rhombohedral Na₂SiSeO₆ (R3), (112̄0) biaxial strain, ε = +0.75% by GW (G0W0@r²SCAN) → calculated smallest direct gap 6.154 eV
cubic BiSr₃Br₃ (Pm3̄m) by HSE → calculated smallest direct gap 2.232 eV, hole mass (harmonic mean over directions) 0.326 m_e
KBr (P42/mnm) by GGA-PBEsol → calculated smallest direct gap 4.319 eV [lab value: KBr (rock salt, Fm-3m): band gap = 7.4 eV (mostly low-temperature values)]
trigonal Zn₂CdSe₃ (P3m1), 4.5 GPa by r²SCAN → calculated smallest direct gap 1.488 eV
orthorhombic CdPb₂S₃ (Immm), (001) biaxial strain, ε = +1.5% by HSE → calculated smallest direct gap 1.742 eV, energy relative to the unstrained cell 3.719 meV/atom, mean in-plane stress, positive in tension 1.596 GPa
monoclinic hafnia, (010) biaxial strain, ε∥ = +2%, ε⊥ = 0 by DD-PBE0 → calculated smallest direct gap 6.091 eV [lab value: unstrained HfO2 (monoclinic, P21/c): smallest direct gap = 5.61 eV (powder, 300 K, diffuse reflectance)]
LiBeSb (P63mc) by HSE → calculated smallest direct gap 1.753 eV
rutile GeO2 (P42/mnm) by LDA → calculated smallest direct gap 1.911 eV [lab value: band gap = 4.68 eV (rutile, 10 K, optical absorption)]